Simulation summary

Measurements on unstrained WO3 (P21/c) find a volume of 13.22 Å³/atom (diffraction). According to PET-OMat-S (machine-learned potential), WO3 (space group Pm-3m) (-0.5% biaxial strain in the (001) plane) has an average volume per atom of 14 Å^3/atom.

At the optB88-vdW level, YGe2InTe5 (space group P3m1) shows an average volume per atom of 31 Å^3/atom.